Simulation summary

With r2SCAN+rVV10, we obtain for BiP5 in Cmc21 a volume per atom of 23.2 Å3/atom. Calculations on Sc3BiO in Pm-3m with r2SCAN+rVV10 yield a volume per atom of 18.0 Å3/atom. Calculations on HfZrO4 in P21/c with r2SCAN yield a volume per atom of 12.7 Å3/atom. With r2SCAN, we obtain for AuIn7Nb8F48 in R-3 a volume per atom of 18.7 Å3/atom. Measurements on TiF3 (R-3c) find a volume of 14.53 Å³/atom (diffraction). With r2SCAN+U, we obtain for TiF3 in C2/c a volume per atom of 13.8 Å3/atom. With r2SCAN, we obtain for Nd5Ta2O12 in C2/m a volume per atom of 14.9 Å3/atom. Calculations on LiCr3O8 in Pnnm with HSE06 yield a volume per atom of 11.9 Å3/atom. With HSE06, we obtain for BaSrZnWO6 in I-4 (spin-restricted) a volume per atom of 13.0 Å3/atom. With r2SCAN, we obtain for Ag8Hg3PtGe4Te8S8 in C2 a volume per atom of 26.7 Å3/atom. With r2SCAN+rVV10, we obtain for Ag3Al5 in Cm a volume per atom of 16.2 Å3/atom. Calculations on Ca16Sn15SiO48 in P-1 with PBEsol yield a volume per atom of 12.2 Å3/atom. With r2SCAN+rVV10, we obtain for Na6Ca3U2O12 in C2 a volume per atom of 14.0 Å3/atom. In the lab, ScNiSi (Pnma) shows a volume of 14.81 Å³/atom (diffraction). Calculations on ScNiSi in Pnma with r2SCAN yield a volume per atom of 14.7 Å3/atom. With r2SCAN+rVV10, we obtain for LiHf5Te10 in P-1 a volume per atom of 29.4 Å3/atom. Calculations on ScHfCN in R3m with r2SCAN yield a volume per atom of 12.1 Å3/atom. In experiments on Sc3Ni2Si3 (Cmcm), the volume is 15.80 Å³/atom (diffraction). Calculations on Sc3Ni2Si3 in Cmcm with PBEsol yield a volume per atom of 15.3 Å3/atom.